We ran MS2 on TaNbPSbS₂ in Cm (SL with (m, n) = (1, 1)) and found that its calculated band-gap energy is 0.0 eV.
When ZrNbC₂ in P4/mmm is calculated with PBE, the mean atomic volume is 12 Å^3/atom.
We ran PBE on hcp Pt in P63/mmc and found that its DOS near EF (about ±0.4 eV) is 1.639 states/eV per atom.
When a sheet of CoI2 (two layers, parallel, I over a deeper I) is calculated with rev-vdW-DF2, the unit-cell edge length a is 3.837 Å, the average nearest-neighbor distance ⟨dNN⟩ is 2.649 Å, the thickness between the outermost atoms is 9.195 Å and the vertical separation of the two layer centers is 6.285 Å.
We ran LDA on SrMgF4 in P4/mmm and found that its mh* (harmonic average over directions) is 2.025 m_0.
When Zr4CN3 in C2/m is calculated with r2SCAN, the enthalpy of formation is -1.8 eV/atom.
When an ultrathin sheet of zirconium disulfide (bilayer, parallel stacking, S over Zr) is calculated with PBE+D3(BJ), the electron affinity is 5.4 eV.
We ran PBE on CoNiSSe in P3m1 (SL with (m, n) = (3, 3)) and found that its calculated band-gap energy is 0.0 eV.
When K₄Ag₂AsP in Amm2 (SL with (m, n) = (1, 1)) is calculated with r2SCAN, the density ρ is 3.430 g/cm^3, the average nearest-neighbor distance ⟨dNN⟩ is 2.917 Å, the unit-cell edge length a is 5.976 Å, the unit-cell parameter b is 9.910 Å, the unit-cell edge length c is 7.816 Å and the average distance d_avg from As to the 2 nearest atoms is 2.541 Å.
We ran r²SCAN+rVV10 on an ultrathin sheet of molybdenum ditelluride (bilayer, parallel stacking, Te over Te) and found that its unit-cell edge length a is 3.542 Å, its average nearest-neighbor distance ⟨dNN⟩ is 2.723 Å, its thickness between the outermost atoms is 11.46 Å and its vertical separation of the two layer centers is 7.864 Å.
We ran PBEsol on ordered PbGe₀.₅Sn₀.₅ in P3m1 and found that its DOS near EF (about ±0.4 eV) is 0.295 states/eV per atom.
We ran LDA on SiGeTeS₃ in P1 (SL with (m, n) = (1, 1)) (remark: doubtful: it includes the strain energy of another functional's geometry) and found that its enthalpy of formation is -0.4 eV/atom.
We ran PET-MAD-S 1.6 (machine-learned potential) on LaPd2Ga2 in P4/nmm and found that its enthalpy of formation is -0.9 eV/atom.
When KCuCdS2 in I-4m2 is calculated with PBEsol, the mean atomic volume is 21 Å^3/atom.
We ran PBE on PtAu in P4/nmm (SL with (m, n) = (2, 2)) and found that its density ρ is 19.45 g/cm^3, its average nearest-neighbor distance ⟨dNN⟩ is 2.822 Å, its unit-cell edge length a is 2.853 Å, its unit-cell edge length c is 8.226 Å, its average distance d_avg from Pt to the 12 nearest atoms is 2.844 Å and its average distance d_avg from Au to the 12 nearest atoms is 2.899 Å.
Experimentally, FeTe (P63/mmc) has a volume of 17.67 Å³/atom (diffraction). We ran SevenNet-l3i5 (machine-learned potential) on hexagonal iron telluride and found that its mean atomic volume is 18 Å^3/atom.
When Mg₆SSe₅ in Cm is calculated with r2SCAN, the electron band mass is 0.23 m_0.
When Ta₃Nb₃C₂N₄ in Pmm2 (SL with (m, n) = (1, 1)) is calculated with PBEsol, the average distance d_avg from Ta to the 6 nearest atoms is 2.220 Å.
Measurements on Sc2O3 (Ia-3) find a volume of 11.89 Å³/atom (296 K, diffraction). We ran PBEsol on Sc2O3 in P-3m1 and found that its mean atomic volume is 11 Å^3/atom.
We ran LDA on ZrVSiGe in Pmm2 and found that its DOS near EF (about ±0.4 eV) is 0.794 states/eV per atom.
When SrScSi₄ in I4̄m2 is calculated with r2SCAN, the mean atomic volume is 20 Å^3/atom.
When an ultrathin sheet of indium monosulfide (bilayer, parallel stacking, S above a hollow site) is calculated with PBE+D3(BJ), the electron affinity is 4.7 eV.
When an ultrathin sheet of ordered In₀.₅Ga₀.₅Se is calculated with LDA (remark: doubtful), the E_vac − E_VBM is 6.3 eV.
We ran SevenNet-0 (machine-learned potential) on AlZnFe₂Co₄ in P4/mmm (SL with (m, n) = (1, 1)) and found that its compression modulus is 185 GPa.